Task: estimate the r2SCAN result for SnPbS2 (P4/mmm).
Answer: computed band gap 0.00 eV
When SnPbS2 (Pnma) is measured, the optical gap is 1.05 eV.

Task: estimate the PBE+D3(BJ) result for trigonal Se1 Te3 W2 (P3m1, no. 156).
Answer: computed smallest direct gap 0.958 eV

Q: What does PBEsol give for WC-type TaN?
A: The density is 15.23 g/cm³, the mean distance to the nearest neighbour is 2.216 Å, the lattice constant a is 2.924 Å, the lattice constant c is 2.871 Å and the mean distance from the Ta site to its 6 nearest neighbours is 2.216 Å.
Measurements on it find a = 2.934, c = 2.883 Å (powder XRD refinement). Measurements on TaN (hexagonal, P-62m) find a density of 14.1 g/cm³ (directly measured, not X-ray density).

Q: What does PBE give for hexagonal As1 Cl1 Mn2 (P-6m2, no. 187)?
A: The mean electron effective mass is 1.66 electron masses.

Task: estimate the LDA result for B2 AuZn (Pm-3m) (-3.6% biaxial strain in the (001) plane).
Answer: volume 14.9 Å³ per atom
In experiments on unstrained AuZn (Pm-3m), the volume is 15.58 Å³/atom (diffraction).

Task: estimate the PW91 result for 4H-ZnS (started as P63mc) (remark: doubtful: it includes the strain energy of another functional's geometry).
Answer: energy relative to the R3m (form 1) structure 0.40 meV/atom

Q: What does PET-MAD-S 1.6+D3(BJ) (machine-learned potential) give for rhombohedral Cd2 Se1 Te4 Zn3 (R3m, no. 160) (at 2 GPa)?
A: The volume is 28.2 Å³ per atom.

Q: What does PBE give for Cd1 Te1 (+1% biaxial strain in the (111) plane)?
A: The energy relative to the unstrained cell is 1.260 meV/atom and the mean in-plane stress, positive in tension is 0.649 GPa.

Task: estimate the rVV10 result for monoclinic Sb4 Se1 Te5 (Cm, no. 8).
Answer: lattice constant a 15.70 Å, lattice constant b 4.292 Å, lattice constant c 9.917 Å, density 6.005 g/cm³, mean distance to the nearest neighbour 2.883 Å and β of the conventional cell 94.63 °

Q: What does EAM (force field) give for tetragonal Al3 Co1 (P4/mmm, no. 123) (+2.4% uniaxial strain along [100], other dimensions held) (remark: without LO-TO splitting)?
A: The highest zone-center phonon frequency is 288 cm⁻¹.

Task: estimate the r2SCAN result for orthorhombic Hf1 O8 Zr3 (Pmm2, no. 25) (remark: doubtful).
Answer: hole mass (harmonic mean over directions) 1.598 m_e

Task: estimate the PBE result for orthorhombic Ag2 Ni1 Pd1 (Pmmm, no. 47) (spins alternating (010) planes).
Answer: net magnetic moment 0.00 μB per atom

Task: estimate the PBE result for rhombohedral Cd1 Ga2 O6 Zn2 (R3m, no. 160) (on the lattice of CdZn2In2O6).
Answer: mean electron effective mass 0.08 electron masses

Task: estimate the PBEsol result for trigonal Al2 In1 N3 (P-3m1, no. 164).
Answer: elastic constant C33 531.0 GPa, elastic constant C44 138.1 GPa, Poisson's ratio (Hill average) 0.225, longitudinal speed of sound in a polycrystal 8.495 km/s, transverse speed of sound in a polycrystal 5.060 km/s and elastic Debye temperature 782.0 K

Task: estimate the r2SCAN result for BaCdBiF (P4/nmm) (-1% uniaxial strain along [001]) (remark: without LO-TO splitting).
Answer: highest zone-center phonon frequency 214 cm⁻¹

Q: What does r2SCAN+rVV10 give for trigonal Hf1 Se4 Ti1 (P-3m1, no. 164) (+2% uniaxial strain along [11-20]) (remark: doubtful: the gap is so narrow that the bands may be crossed or inverted)?
A: The computed smallest direct gap is 0.259 eV.

Q: What does AM05 give for cubic Al1 Ba2 Nb1 O6 (Fm-3m, no. 225)?
A: The formation energy is -3.15 eV per atom.

Q: What does PBEsol give for monoclinic In2 N5 Sc3 (C2/m, no. 12)?
A: The computed smallest direct gap is 1.329 eV.

Task: estimate the PBEsol result for cubic C1 Ga1 Sc3 (Pm-3m, no. 221).
Answer: volume 17.4 Å³ per atom

Q: What does PW91 give for L12 Pt3Zn (Pm-3m)?
A: The formation energy is -0.31 eV per atom.

Q: What does PET-MAD-S 1.6 (machine-learned potential) give for Ga2PAs (P3m1)?
A: The volume is 21.5 Å³ per atom.

Q: What does PBE give for W4Mo (R-3m) (+1% biaxial strain in the (0001) plane)?
A: The computed band gap is 0.00 eV.

Task: estimate the rev-vdW-DF2 result for WTiSeTe3 (P3m1) (at 2 GPa).
Answer: volume 23.8 Å³ per atom

Q: What does PBEsol give for cubic Cu2 Ni1 Sn1 (F-43m, no. 216) (at 10 GPa)?
A: The volume is 12.6 Å³ per atom.
In the lab, Cu2 Ni1 Sn1 (Fm-3m) at ambient pressure shows a volume of 13.26 Å³/atom (diffraction).

Q: What does PBEsol give for orthorhombic Fe1 Ni1 Pd1 Pt1 (Pmmm, no. 47) (-1.5% biaxial strain in the (010) plane)?
A: The lattice constant a is 3.565 Å, the lattice constant b is 3.851 Å, the lattice constant c is 3.750 Å, the density is 13.42 g/cm³, the mean distance to the nearest neighbour is 2.587 Å and the shortest distance from Pt to its first shell of neighbours is 2.587 Å.

Q: What does r2SCAN give for a sheet of ZrSSe (remark: doubtful)?
A: The electron affinity is 5.63 eV.

Q: What does GFN1-xTB (tight binding) give for β-Si3N4 (P63/m) (-1.2% uniaxial strain along [1-100])?
A: The volume is 11.3 Å³ per atom.
Experiment gives unstrained Si3N4 (P63/m) a volume of 10.39 Å³/atom (150 K, diffraction).

Task: estimate the PBEsol result for Pr2CuO4 (I4/mmm) (-3% uniaxial strain along [100]).
Answer: spin polarisation near the Fermi level 96.00 %, largest spin moment on one atom 1.688 μB and uniaxial stress, positive in tension -6.444 GPa
Experimentally, unstrained Pr2CuO4 (I4/mmm) has an ordered moment of 0.4 μB (for Cu, at a low temperature, by neutron scattering).

Task: estimate the rev-vdW-DF2 result for hexagonal Re1 Se4 Zr1 (P-6m2, no. 187).
Answer: computed band gap 0.00 eV

Q: What does LDA give for cubic Al1 As2 Ga1 (F-43m, no. 216) (remark: doubtful: it includes the strain energy of another functional's geometry)?
A: The formation energy is -0.39 eV per atom.

Q: What does PBE give for tetragonal Cl4 Cr1 Cs2 (I4/mmm, no. 139)?
A: The net magnetic moment is 0.57 μB per atom.

Q: What does PBE give for HfSiO4 (I41/amd) (+1.2% uniaxial strain along [100])?
A: The computed band gap is 5.26 eV.
Experimentally, unstrained HfSiO4 (amorphous) has a band gap of 6.0 eV.